Benchmark for Sr2P4O12·6H2O (P-1)

Volume: calculated: r²SCAN 10.46 Å³/atom; r2SCAN+rVV10 10.22 Å³/atom; the RPA on the volume (on r2SCAN's orbitals) 10.51 Å³/atom | experiment: 10.60 Å³/atom (diffraction)